{"formula": "Ga5As3Sb2", "sg": "I-4m2", "xc": "PET-OMAD-S+D3(BJ) (machine-learned potential)", "directionally averaged lattice thermal conductivity κL at room temperature [W/mK]": 15.08, "300 K lattice thermal conductivity (LTC) transverse to the c axis [W/mK]": 17.37, "orientation-averaged phonon thermal conductivity at room temperature for isotopically pure material [W/mK]": 15.29}
{"formula": "Ag2InGaO4", "sg": "Pnnm", "xc": "r²SCAN", "remark": "doubtful", "directionally averaged lattice thermal conductivity κL at room temperature [W/mK]": 11.87, "orientation-averaged phonon thermal conductivity at room temperature for isotopically pure material [W/mK]": 11.95}
{"formula": "MgZnO2", "sg": "P3m1", "case": "1 + 1 superlattice", "xc": "GGA-PBEsol", "directionally averaged lattice thermal conductivity κL at room temperature [W/mK]": 42.03, "300 K lattice thermal conductivity (LTC) transverse to the c axis [W/mK]": 46.52, "lattice thermal conductivity κL along c at room temperature [W/mK]": 33.05, "orientation-averaged phonon thermal conductivity at room temperature for isotopically pure material [W/mK]": 45.70}
{"formula": "MgZnSe2", "sg": "P-4m2", "case": "shear strain of +0.75% between the [100] and [001] directions", "xc": "PET-MAD-S 1.6 (machine-learned potential)", "directionally averaged lattice thermal conductivity κL at room temperature [W/mK]": 16.73, "300 K lattice thermal conductivity (LTC) transverse to the c axis [W/mK]": 17.74, "lattice thermal conductivity κL along c at room temperature [W/mK]": 14.73, "orientation-averaged phonon thermal conductivity at room temperature for isotopically pure material [W/mK]": 17.98}
{"formula": "zinc silicate", "sg": "I-42m", "case": "6 GPa", "xc": "PET-OMat-S+D3(BJ) (machine-learned potential)", "directionally averaged lattice thermal conductivity κL at room temperature [W/mK]": 14.53, "300 K lattice thermal conductivity (LTC) transverse to the c axis [W/mK]": 13.06, "lattice thermal conductivity κL along c at room temperature [W/mK]": 17.45, "orientation-averaged phonon thermal conductivity at room temperature for isotopically pure material [W/mK]": 15.03}
{"formula": "In4AsSb3", "sg": "Pmm2", "xc": "PET-OMat-S (machine-learned potential)", "directionally averaged lattice thermal conductivity κL at room temperature [W/mK]": 8.251, "orientation-averaged phonon thermal conductivity at room temperature for isotopically pure material [W/mK]": 8.273}
{"formula": "Ca3SSe2", "sg": "P-3m1", "case": "1 GPa", "xc": "PET-OMat-S+D3(BJ) (machine-learned potential)", "directionally averaged lattice thermal conductivity κL at room temperature [W/mK]": 9.898, "300 K lattice thermal conductivity (LTC) transverse to the c axis [W/mK]": 10.33, "lattice thermal conductivity κL along c at room temperature [W/mK]": 9.034, "orientation-averaged phonon thermal conductivity at room temperature for isotopically pure material [W/mK]": 10.47}
{"formula": "Si7C", "sg": "I-42m", "xc": "PET-OMat-S (machine-learned potential)", "directionally averaged lattice thermal conductivity κL at room temperature [W/mK]": 83.23, "300 K lattice thermal conductivity (LTC) transverse to the c axis [W/mK]": 88.52, "lattice thermal conductivity κL along c at room temperature [W/mK]": 72.66, "orientation-averaged phonon thermal conductivity at room temperature for isotopically pure material [W/mK]": 87.26}
{"formula": "Al3NP2", "sg": "P-4m2", "case": "-1.5% uniaxial strain parallel to [001]", "xc": "PET-MAD-S 1.6 (machine-learned potential)", "directionally averaged lattice thermal conductivity κL at room temperature [W/mK]": 40.81, "300 K lattice thermal conductivity (LTC) transverse to the c axis [W/mK]": 45.32, "lattice thermal conductivity κL along c at room temperature [W/mK]": 31.78, "orientation-averaged phonon thermal conductivity at room temperature for isotopically pure material [W/mK]": 40.81}
{"formula": "4H-tin disulfide", "xc": "PET-MAD-S 1.6+D3(BJ) (machine-learned potential)", "directionally averaged lattice thermal conductivity κL at room temperature [W/mK]": 9.165, "300 K lattice thermal conductivity (LTC) transverse to the c axis [W/mK]": 13.09, "lattice thermal conductivity κL along c at room temperature [W/mK]": 1.319, "orientation-averaged phonon thermal conductivity at room temperature for isotopically pure material [W/mK]": 9.374, "experimental value": "SnS2 (P-3m1): thermal conductivity = 3.45 W/(m K) (nanostructure, 16 nm, in the basal plane, 295 K, microfabricated thermoelectric measurement platform)"}
{"formula": "ZnO", "sg": "F-43m", "case": "+1.5% uniaxial strain along [001]", "xc": "PET-OMat-S (machine-learned potential)", "directionally averaged lattice thermal conductivity κL at room temperature [W/mK]": 53.82, "300 K lattice thermal conductivity (LTC) transverse to the c axis [W/mK]": 52.10, "lattice thermal conductivity κL along c at room temperature [W/mK]": 57.27, "orientation-averaged phonon thermal conductivity at room temperature for isotopically pure material [W/mK]": 59.17, "experimental value": "unstrained ZnO (P63mc): thermal conductivity = 60 W/(m K) (ceramic, 298 K, 0.5% porosity), thermal conductivity = 54 W/(m K) (single crystal, along c, 300 K); unstrained ZnO (wurtzite, P63mc): thermal conductivity = 60 W/(m K) (in the basal plane)"}
{"formula": "wurtzite cadmium selenide", "sg": "P63mc", "case": "shear strain of +3.38% between the [1-100] and [0001] directions", "xc": "PET-MAD-S 1.6 (machine-learned potential)", "directionally averaged lattice thermal conductivity κL at room temperature [W/mK]": 6.632, "300 K lattice thermal conductivity (LTC) transverse to the c axis [W/mK]": 6.570, "lattice thermal conductivity κL along c at room temperature [W/mK]": 6.756, "orientation-averaged phonon thermal conductivity at room temperature for isotopically pure material [W/mK]": 6.781, "experimental value": "unstrained CdSe (P63mc): thermal conductivity = 9 W/(m K) (295 K); unstrained CdSe (hexagonal, P63mc): thermal conductivity = 6.9 W/(m K) (single crystal, along c); unstrained CdSe (hexagonal, point group 6mm, P63mc): thermal conductivity = 6.2 W/(m K) (single crystal, in the basal plane, 293 K)"}
{"formula": "fluorite-type SrCl2", "sg": "Fm-3m", "xc": "GGA-PBEsol", "directionally averaged lattice thermal conductivity κL at room temperature [W/mK]": 2.853, "orientation-averaged phonon thermal conductivity at room temperature for isotopically pure material [W/mK]": 2.875, "experimental value": "thermal conductivity = 2.2074 W/(m K) (ceramic, 299.01 K, hot pressed with 3 vol% TiO2, corrected for TiO2 and radiation, radial heat flow)"}
{"formula": "InAl2PAs2", "sg": "P3m1", "case": "-1% uniaxial strain parallel to [0001]", "xc": "PET-MAD-S 1.6 (machine-learned potential)", "directionally averaged lattice thermal conductivity κL at room temperature [W/mK]": 21.91, "300 K lattice thermal conductivity (LTC) transverse to the c axis [W/mK]": 25.99, "lattice thermal conductivity κL along c at room temperature [W/mK]": 13.74, "orientation-averaged phonon thermal conductivity at room temperature for isotopically pure material [W/mK]": 21.93}
{"formula": "Ga3Al2P5", "sg": "Imm2", "xc": "PET-OMat-S (machine-learned potential)", "directionally averaged lattice thermal conductivity κL at room temperature [W/mK]": 35.54, "orientation-averaged phonon thermal conductivity at room temperature for isotopically pure material [W/mK]": 36.40}
{"formula": "In2AlSb3", "sg": "P3m1", "xc": "PET-OMAD-S (machine-learned potential)", "directionally averaged lattice thermal conductivity κL at room temperature [W/mK]": 9.656, "300 K lattice thermal conductivity (LTC) transverse to the c axis [W/mK]": 10.47, "lattice thermal conductivity κL along c at room temperature [W/mK]": 8.028, "orientation-averaged phonon thermal conductivity at room temperature for isotopically pure material [W/mK]": 9.723}